ZnSnPBi (I212121, no. 24) by PBEsol => crystal density 6.390 g cm⁻³, average nearest-neighbour interatomic distance 2.513 Å, cell parameter a 5.874 Å, b 6.038 Å, cell parameter along the c axis 12.43 Å, mean distance between the bismuth site and the 4 closest atoms 2.799 Å
W3ReFe8 (P3m1, no. 156) by PBE (remark: doubtful) => crystal density 13.54 g cm⁻³, average nearest-neighbour interatomic distance 2.438 Å, cell parameter a 4.654 Å, cell parameter along the c axis 7.746 Å, mean distance between the rhenium site and the 16 closest atoms 2.770 Å
RbWO3 (Pm-3m, no. 221) by r2SCAN => crystal density 8.433 g cm⁻³, average nearest-neighbour interatomic distance 2.148 Å, cell parameter a 3.968 Å, mean distance between the rubidium site and the 12 closest atoms 2.806 Å
L12 MgAg3 (Pm-3m, no. 221) by r2SCAN => crystal density 8.267 g cm⁻³, average nearest-neighbour interatomic distance 2.913 Å, cell parameter a 4.119 Å, mean distance between the silver site and the 12 closest atoms 2.913 Å; vs measured: a = 4.109 Å (diffraction)
Cs2TlBiBr6 (Fm-3m, no. 225), (001)-plane biaxial strain: -2.25% by PBE => crystal density 4.521 g cm⁻³, average nearest-neighbour interatomic distance 3.143 Å, minimum first-shell distance around Bi 2.844 Å, distance from bismuth to the furthest atom in its first coordination sphere 2.887 Å, strain along the (001) plane normal 0.669 %
BiSc3N4 (C2/m, no. 12) by PBEsol => crystal density 6.627 g cm⁻³, average nearest-neighbour interatomic distance 2.223 Å, cell parameter a 10.88 Å, b 3.252 Å, cell parameter along the c axis 5.755 Å, lattice parameter β (conventional cell) 100.4 °
HfVO4 (I-4m2, no. 119) by PBE => crystal density 6.450 g cm⁻³, average nearest-neighbour interatomic distance 1.969 Å, cell parameter a 3.874 Å, cell parameter along the c axis 10.06 Å, mean distance between the hafnium site and the 6 closest atoms 2.069 Å
ordered Cd0.5Zn0.5Te (P63mc, no. 186) by PBE => crystal density 5.465 g cm⁻³, average nearest-neighbour interatomic distance 2.727 Å, cell parameter a 4.520 Å, cell parameter along the c axis 14.87 Å, mean distance between the tellurium site and the 4 closest atoms 2.777 Å
SbBN2 (P-6m2, no. 187) by rev-vdW-DF2 => crystal density 4.255 g cm⁻³, average nearest-neighbour interatomic distance 1.925 Å, cell parameter a 3.334 Å, cell parameter along the c axis 6.511 Å, mean distance between the antimony site and the 3 closest atoms 1.925 Å
Mg3InAlO6 (R3m, no. 160) by PBEsol => crystal density 4.086 g cm⁻³, average nearest-neighbour interatomic distance 1.947 Å, cell parameter a 3.287 Å, cell parameter along the c axis 40.49 Å, mean distance between the magnesium site and the 4 closest atoms 1.977 Å
Cs2PtAuO6 (Fm-3m, no. 225) by PBE => crystal density 8.107 g cm⁻³, average nearest-neighbour interatomic distance 2.213 Å, cell parameter a 8.516 Å, average distance from the O site to the atoms in its nearest-neighbour shell 1.973 Å
Cu2InGaTe4 (I-4, no. 82) by r2SCAN => crystal density 5.921 g cm⁻³, average nearest-neighbour interatomic distance 2.615 Å, cell parameter a 6.130 Å, cell parameter along the c axis 12.27 Å, mean distance between the tellurium site and the 4 closest atoms 2.659 Å
Na2Bi2Te3Se (Imm2) by PBE => crystal density 6.023 g cm⁻³, average nearest-neighbour interatomic distance 3.073 Å, cell parameter a 6.221 Å, b 6.290 Å, cell parameter along the c axis 13.04 Å, mean distance between the tellurium site and the 6 closest atoms 3.204 Å
K2AuYCl6 (Fm-3m, no. 225) by r2SCAN => crystal density 3.207 g cm⁻³, average nearest-neighbour interatomic distance 2.848 Å, cell parameter a 10.61 Å, mean distance between the yttrium site and the 6 closest atoms 2.612 Å
cuprite-type Ag2O, (001)-plane biaxial strain: -0.5% by PBEsol => crystal density 7.395 g cm⁻³, average nearest-neighbour interatomic distance 2.037 Å, minimum first-shell distance around O 2.037 Å, distance from oxygen to the furthest atom in its first coordination sphere 2.037 Å, strain along the (001) plane normal 0.994 %; vs measured: unstrained Ag2O (cubic, Pn-3m): density 7.14 g/cm³ (289.65 K)
Co3Cu3Sb2 (P4mm) by PBEsol => crystal density 9.688 g cm⁻³, average nearest-neighbour interatomic distance 2.595 Å, cell parameter a 3.740 Å, cell parameter along the c axis 7.487 Å, mean distance between the copper site and the 12 closest atoms 2.671 Å